Simulation summary

| crystal | space group | system | theory | remark | result | observed |
|---|---|---|---|---|---|---|
| B11 CuTi | - | [001]–[100] shear strain: +0.75% | PBEsol+D3(BJ)-ATM | - | calculated band-gap energy 0.0 eV | - |
| UAsS | P4/nmm | - | MACE-MPA-0 (machine-learned potential) | - | incompressibility 95 GPa | bulk modulus = 105 GPa |
| NbFeAs | P-62m | - | r2SCAN | not the ground state; doubtful: it relaxed to a cell whose proportions differ from the given one's by over 8% | incompressibility 185 GPa | - |
| Ba3GeSe4 | P4/mmm | on the lattice of Ba3GeS4 | HSE06 | - | mean nearest-neighbor separation 2.982 Å; average of the 6 shortest interatomic distances from the Se site 3.111 Å | - |
| In2Pu | Cmmm | (100) plane strained biaxially by +0.75% | HSEsol | not the ground state | calculated band-gap energy 0.0 eV | - |
| In5Au3Ag3Sn | P3m1 | - | HSEsol | - | calculated band-gap energy 0.0 eV | - |
| SnPd2Mn | Fm-3m | - | v2-sregTM | - | calculated band-gap energy 0.0 eV | - |
| InPd4Mn3 | I4/mmm | at 8 GPa | r2SCAN | not the ground state; doubtful: it relaxed to a cell whose proportions differ from the given one's by over 8% | V/N 15 Å^3/atom | - |
| Mn2Pd3Fe3 | Pmmm | - | BEEF-vdW | not the ground state | total magnetic moment per atom 2.1 μB per atom | - |
| W2NbCN2 | Amm2 | -3% uniaxial strain parallel to [100] | SCAN | - | N(E) within ~0.2 eV of E_F 0.292 states/eV per atom | - |
| CTe2 | Pbcn | - | r2SCAN+D3(BJ) | doubtful | CBM effective mass 0.70 m_e | - |
| CSe2 | P4_2/mnm | [110]–[001] shear strain: +0.75% | rVV10 | doubtful | CBM effective mass 0.82 m_e | - |
| Fe3CrLi4O8 | P2/m | - | PBEsol | - | total magnetic moment per atom 0.4 μB per atom | - |
| alpha-nitrogen (N) | - | [001]–[110] shear strain: +1.5% | rev-vdW-DF2 | doubtful | m_h* (harmonic average over directions) 7.236 m_e | - |
| L12 FeNi3 | - | - | HSE06 | - | formation enthalpy -0.3 eV atom⁻¹ | - |
| Mg2SeS | P-4m2 | -1% uniaxial strain along [100] | GLLB-SC | doubtful | m_h* (harmonic average over directions) 0.756 m_e | - |
| CoFe2LaC | P4/mmm | - | SevenNet-l3i5 (machine-learned potential) | - | formation enthalpy 0.0 eV atom⁻¹ | - |
| SnIr | Pm-3m | - | optB88-vdW | - | N(E) within ~0.2 eV of E_F 1.078 states/eV per atom; Fermi velocity averaged over the Fermi surface 3.905 10⁵ m/s | - |
| AlPtCoZr | F-43m | - | r2SCAN | - | total magnetic moment per atom 0.5 μB per atom | - |
| BiPbTe3 | P-31m | cell parameters taken from GeBiTe3 | r2SCAN | - | N(E) within ~0.2 eV of E_F 0.156 states/eV per atom | - |
| Al2Ag3Sr | P6/mmm | -1.5% uniaxial strain parallel to [0001] | HSE06 | - | calculated band-gap energy 0.0 eV | - |
| Ag2Co5Ir | Amm2 | +0.5% uniaxial strain parallel to [001] | HSE06 | - | calculated band-gap energy 0.0 eV | - |
| ZnSe | P6_3/mmc | - | PET-MAD-S 1.6 (machine-learned potential) | - | V/N 19 Å^3/atom | ZnSe (F-43m): volume = 22.55 Å³/atom (diffraction) |
| Al5Ag6Ti | Cmmm | (001) plane strained biaxially by +1% | EAM (force field) | - | strain energy per atom 0.870 meV per atom; mean in-plane normal stress in the tension-positive convention 0.792 GPa | - |
| Hg2Cd2MgTe5 | I-4m2 | -2% uniaxial strain parallel to [001] | PET-MAD-S 1.6 (machine-learned potential) | - | V/N 35 Å^3/atom | - |
| Al2Pt3Co | P4mm | - | PBEsol | doubtful | total magnetic moment per atom 0.1 μB per atom | - |
| Al5Cu3NiRh | P4mm | +2% (100) biaxial strain, out-of-plane dimension fixed | r2SCAN | - | N(E) within ~0.2 eV of E_F 0.305 states/eV per atom; strain energy per atom 10.12 meV per atom; mean in-plane normal stress in the tension-positive convention 5.945 GPa | - |
| Li7Cu | Fm-3m | - | PBEsol | - | N(E) within ~0.2 eV of E_F 0.439 states/eV per atom | - |
| NiNbSi | Imm2 | - | r2SCAN | - | formation enthalpy -0.7 eV atom⁻¹ | - |
| C10H9NO2 | P2_1 | - | HSE06+D3(BJ) | - | calculated band-gap energy 3.9 eV | - |
| Mo3CAs | Cmcm | (001) plane strained biaxially by +1% | HSE06 | - | calculated band-gap energy 0.0 eV | - |
| Hf3Ta3GeSi2 | P-62m | - | PET-OMat-S (machine-learned potential) | - | Hill shear modulus 72.28 GPa; Young's modulus (Voigt–Reuss–Hill average) 189.5 GPa; c11 266.4 GPa; c12 117.3 GPa; c13 135.9 GPa; c33 202.1 GPa | - |